Calculations on wurtzite-derived BeSiN₂ with GW (G0W0@r2SCAN) yield a computed band gap of 7.42 eV.

Calculations on KCoMnTe2 (Cc) with r²SCAN yield a density of 4.96 g/cm³, an energy above competing phases of 100 meV/atom and a cohesive energy of 3.28 eV/atom.

Calculations on Be₃Cu (112) (P4̄m2) with r²SCAN yield a surface energy of 2.36 J/m².

With r2SCAN+rVV10, we obtain for Th₂CsSb₃ (P3̄m1) a net moment of 0.00 μB per atom.

Calculations on Ag₅Pb₃Zn₈InAs₁₂O₄₈ (C2) with r²SCAN yield a density of 5.77 g/cm³, an energy above competing phases of 23 meV/atom and a cohesive energy of 3.99 eV/atom.

With HSE06, we obtain for LaGaSi5N8 (Cm) a net moment of 0.00 μB per atom.

With HSE06, we obtain for Li2Ta5Os3Ir3Al2Sn3 (C2) a bulk modulus in HSE06 of 211 GPa, a shear modulus in HSE06 of 109 GPa and a Young's modulus in HSE06 of 279 GPa.

With r²SCAN, we obtain for AlFe₆Ge (001) (P4/mmm) a surface energy of 2.06 J/m².

With r2SCANh, we obtain for HgAg₄₈S₂₃ (Amm2) a computed band gap of 0.74 eV.

Calculations on CdAg₂GeS₄ (Pc) with r²SCAN yield a volume of 23.1 Å³ per atom.

Calculations on 2H-ZnS with r²SCAN yield a change of the gap with temperature near 300 K at a fixed lattice, with r2SCAN's phonons of -0.461 meV/K.

Calculations on LuIn3O6 (I212121) with the study of doping limits (r2SCAN, against HSE06's band edges) yield a p-type doping limit above the valence-band top of 1.00 eV and a n-type doping limit below the conduction-band bottom of -1.42 eV.

Calculations on SrTh3Al8 (P6/mmm) with r²SCAN yield a shear modulus of 56 GPa and a Young's modulus of 136 GPa.

With r²SCAN, we obtain for Ta₇Zr₉N₂₄ (R3̄) a bulk modulus of 250 GPa.

With DD-r2SCANH with spin-orbit coupling, we obtain for NaSbSe₂ (C2/c) an excess of the least direct gap over the band gap by DD-r2SCANH of 0.02 eV.

With r²SCAN, we obtain for Li17GdTa18CO35 (Cm) a volume of 9.8 Å³ per atom.

Experimentally, ZnNa2Se2 (Ibam) has a band gap of 2.9 eV (powder, diffuse reflectance). Calculations on ZnNa₂Se₂ (Ibam) with HSE06 yield a computed least direct gap of 2.81 eV, a density of 3.73 g/cm³ and an energy above competing phases of 6 meV/atom.

Calculations on Ac₅Si₄ (P6/mmm) with r²SCAN yield a shear modulus of 33 GPa and a Young's modulus of 83 GPa.

Calculations on delafossite AlAuO₂ (R3̄m) with G0W0@r2SCAN (with r2SCAN's spin-orbit coupling added) yield a computed least direct gap by G0W0 with spin-orbit coupling of 2.49 eV and a computed excess of the least direct gap over the band gap by G0W0 with spin-orbit coupling of 0.79 eV.

Calculations on tetragonal garnet CaGeO₃ with r2SCAN, without spin-orbit coupling, over all directions yield a mean electron mass of 0.43 electron masses.

Calculations on Li3Cu4O8 (P-1) with r²SCAN yield a shear modulus of 31 GPa and a Young's modulus of 80 GPa.

Calculations on VTiSbO₆ (Pca2₁) with r2SCAN+U (remark: the magnetic order is undecided) yield a largest atomic moment of 1.53 μB, a magnetisation of 0.00 T and a lead of parallel spins over the best other order of 0.0 meV per magnetic atom.

Calculations on MnCaO₄ (I4₁/amd) with r2SCAN+U yield a density of 3.25 g/cm³ and an energy above competing phases of 144 meV/atom.

With r2SCAN+rVV10, we obtain for LiCa2AsSe (P63/mmc) a density of 3.53 g/cm³, an energy above competing phases of 26 meV/atom and a cohesive energy of 4.01 eV/atom.